Computed values

| compound | symmetry | system | functional | remark | result | observed |
|---|---|---|---|---|---|---|
| CuInIr4O8 | F-43m | +2.4% uniaxial strain along [110] | GGA-PBE | - | density 10.08 g/cm³; mean distance to the nearest neighbour 2.098 Å; shortest distance from Ir to its first shell of neighbours 2.075 Å; longest distance from Ir to its first shell of neighbours 2.103 Å; mean transverse strain -0.939 % | - |
| AuAlSe2 | - | 2D form | RPBE | - | theoretical smallest direct gap 0.693 eV | - |
| rhombohedral elemental antimony | R-3m | +1.5% axial strain in the [0001] direction | r²SCAN | - | volume 31.8 Å³/atom | unstrained Sb (R-3m): volume = 30.14 Å³/atom (diffraction) |
| monoclinic ordered ZnS0.6Te0.4 | C2 | +2% axial strain in the [010] direction | GGA-PBEsol | - | longest distance from S to its first shell of neighbours 2.367 Å; mean transverse strain -0.717 % | - |
| trigonal GaAl2Sb2As | P3m1 | +2% (10-10) biaxial strain | GGA-PBE | - | lattice constant c 10.69 Å; density 4.274 g/cm³; mean distance to the nearest neighbour 2.603 Å; shortest distance from Sb to its first shell of neighbours 2.664 Å; longest distance from Sb to its first shell of neighbours 2.737 Å; strain normal to the (10-10) plane -1.182 % | - |
| Cd2Hg2Cl3I5 | Pmm2 | +3% biaxial strain in the (001) plane | PBE+D3(BJ) | - | hole mass (harmonic mean over directions) 0.880 m_e; energy relative to the unstrained cell 2.811 meV/atom; mean in-plane stress, positive in tension 0.414 GPa | - |
| orthorhombic Fe2PtPd2Ni3 | Pmm2 | - | PET-OMat-S (machine-learned potential) | - | bulk modulus 119 GPa | - |
| trigonal HfSnS4 | P-3m1 | +1% axial strain along [11-20] at fixed cross-section | PBE+D3(BJ) | - | theoretical band gap 0.89 eV | - |
| tetragonal ordered Cd0.5Hg0.5Br2 | P-4m2 | (001) biaxial strain, ε_∥ = +1.5%, ε_⊥ = 0 | PBE+D3(BJ) | - | mean electronic relative permittivity 4.213 | - |
| trigonal SbBP2 | P3m1 | - | GGA-PBEsol | - | density 4.679 g/cm³; mean distance to the nearest neighbour 2.150 Å; lattice constant a 3.298 Å; lattice constant c 7.329 Å; mean distance from the Sb site to its 4 nearest neighbours 2.725 Å | - |
| cubic LiPtGa2 | Fm-3m | - | GGA-PBEsol | - | volume 14.2 Å³/atom | volume = 13.87 Å³/atom (diffraction) |
| ordered GaTe0.5Se0.5 | - | 2D form | r²SCAN | - | mean distance to the nearest neighbour 2.504 Å; height between the outermost atoms 4.844 Å; lattice constant a 3.933 Å; mean distance from the Ga site to its 4 nearest neighbours 2.538 Å | - |
| monoclinic BaPS3 | P21/c | - | GGA-PBE | - | mean electron mass 1.20 m_e | - |
| cubic Sc3PbC | Pm-3m | - | GGA-PBEsol | - | density 6.411 g/cm³; mean distance to the nearest neighbour 2.442 Å; lattice constant a 4.510 Å; mean distance from the Pb site to its 12 nearest neighbours 3.189 Å | a = 4.528 Å (cubic antiperovskite) |
| rhombohedral ordered Al0.5Ga0.5F3 | R-3 | - | GW (G₀W₀@PBE) | - | theoretical smallest direct gap 10.19 eV | - |
| monoclinic ordered Cd0.5Zn0.5S0.2Te0.8 | Cm | -1% (100) biaxial strain | GGA-PBEsol | doubtful: the gap is so narrow that the bands may be inverted | hole mass (harmonic mean over directions) 0.159 m_e | - |
| Hf2Zr3O10 | R-3m | +1% biaxial strain in the (0001) plane | GGA-PBEsol | - | strain normal to the (0001) plane -1.188 % | - |
| hcp Al | P63/mmc | - | GGA-PBEsol | without LO-TO splitting | top optical phonon 321 cm-1 | - |
| ZrAl2Ge | Pmm2 | - | GGA-PBE | doubtful | mean Fermi velocity 5.355 10⁵ m/s | - |
| WMoS2Se2 | P3m1 | +4.5% biaxial strain in the (0001) plane, other dimensions held | PBE0@PBE | - | theoretical smallest direct gap 2.313 eV | WMoS2Se2 (alloy, P63/mmc): optical gap = 1.74 eV (nanostructure, UV-Vis absorbance) |
| monoclinic monostrontium ruthenate | C2/m | - | SevenNet-l3i5 (machine-learned potential) | - | energy of formation -1.73 eV/atom | - |
| cubic K2RbBiI6 | Fm-3m | - | LDA | - | volume 48.9 Å³/atom | - |
| orthorhombic ordered Zr0.5Ti0.5NbSi2 | Pmm2 | - | GGA-PBE | - | energy of formation -0.42 eV/atom | - |
| Au | Fm-3m | -0.8% biaxial strain in the (001) plane | GGA-PBEsol | - | volume 16.9 Å³/atom | unstrained Au (Fm-3m): volume = 16.88 Å³/atom (293 K, diffraction) |